Al5InN6 (P31m) by PBE -> mass density 4.048 g/cm^3, mean nearest-neighbor separation 1.920 angstrom, lattice constant a 5.542 angstrom, length of lattice vector c 5.148 angstrom, mean separation ⟨d⟩ between indium and its 4 closest neighbors 2.160 angstrom, mean separation ⟨d⟩ between aluminum and its 4 closest neighbors 1.914 angstrom
CuNaO (I4/mmm, #139) by PBEsol -> mass density 3.810 g/cm^3, mean nearest-neighbor separation 1.999 angstrom, lattice constant a 8.732 angstrom, length of lattice vector c 4.689 angstrom, mean separation ⟨d⟩ between sodium and its 4 closest neighbors 2.359 angstrom [observed: a = 8.87, c = 4.67 Å (diffraction)]
La4Hf3ZrO14 (R-3m) by PBE -> mass density 7.337 g/cm^3, mean nearest-neighbor separation 2.170 angstrom, lattice constant a 7.665 angstrom, length of lattice vector c 18.77 angstrom, mean separation ⟨d⟩ between zirconium and its 6 closest neighbors 2.115 angstrom, mean separation ⟨d⟩ between hafnium and its 6 closest neighbors 2.104 angstrom
Sr3Ca3Au2Zn2 (Amm2) by PBEsol -> mass density 5.101 g/cm^3, mean nearest-neighbor separation 3.084 angstrom, lattice constant a 4.376 angstrom, b-axis lattice constant 11.71 angstrom, length of lattice vector c 11.54 angstrom, mean separation ⟨d⟩ between zinc and its 9 closest neighbors 3.248 angstrom